First-principles data

According to HSE06+D3, an ultrathin sheet of WMoS4 (space group Pc) (layer number N = 1) has an electron affinity of 3.9 eV.

According to SG4, BaMgCu (space group P4/nmm) has a calculated VBM–CBM gap of 0.0 eV.

At the HSE06 level, V substituting for Sn in Gd2Sn2O7 (space group Fd-3m) (1 in 8) (remark: doubtful) shows a calculated width of the largest electronic gap close to EF of 3.265 eV. Measurements on undoped Gd2Sn2O7 (Fd-3m) find a band gap of 4.9 eV (experimental value quoted from Pei et al.).

According to r²SCAN, a neutral Si vacancy in Mn2FeSi (space group I4/mmm) (32-atom cell) has a mean outward relaxation of the nearest neighbours around the defect of -0.153 angstrom and a largest atomic shift in the host crystal of 0.176 angstrom.

According to PBEsol, a (1 0 0)-oriented MgPtIn surface (space group I4mm) (13.9 Å thick) has an average DOS within approximately ±0.2 eV of the Fermi level of 0.278 states/eV per atom.

According to r²SCAN, the neutral point defect V(F) in SrRhF6 (space group R-3m) (24-atom host supercell) has a total magnetic moment per cell of 2 μB and a highest spin moment of any atom of 0.569 μB.

According to SOGGA, a thin (010)-oriented layer of AcLaS4 (about 8 Å thick, orientation given in the ordered crystal's axes, with yttrium in place of the outermost actinium) has an ionization energy of 4.5 eV.

According to AM05, the neutral point defect V(Tl) in TlTaF6 (space group R-3) (32-atom host supercell) (remark: doubtful) has a total magnetic moment per cell of 0.007 μB and a highest spin moment of any atom of 0.001 μB.

At the PBEsol level, MnFe3Ni (space group I4mm) shows an a-axis lattice constant of 2.781 angstrom, a c lattice constant of 14.01 angstrom, a density of 8.618 g/cm3, a ⟨dNN⟩ of 2.404 angstrom and a shortest interatomic distance of 2.390 angstrom.

At the LDA level, the point defect S(P) (site 1 of 4) in In2PAs (space group R3m) (sublattice concentration 1/12) (remark: doubtful: it includes the strain energy of another functional's geometry) shows a substitution energy E_sub of -0.1 eV.

At the HISS level, a (11-20)-oriented NiPtO3 surface (space group R-3) (10.3 Å thick) (remark: not the ground state; doubtful) shows an ionization energy of 7.3 eV.

According to r²SCAN, a (11-20)-oriented HfTa2NbN4 surface (space group P3m1) (4.5 Å thick) has a surface energy σ of 2.6 J m⁻².